How well do first-principles methods describe C11H7N (P21)?

Volume. Calculations give 9.954 Å³/atom with r2SCAN+D3(BJ)-ATM, 9.845 Å³/atom with rVV10, 9.818 Å³/atom with r2SCAN+D3(BJ), 10.27 Å³/atom with HSE06+D3, 10.05 Å³/atom with PET-MAD-S 1.6+D3(BJ) (machine-learned potential) and 9.75 Å³/atom with r2SCAN+rVV10. In the lab it is 10.20 Å³/atom (100 K, diffraction).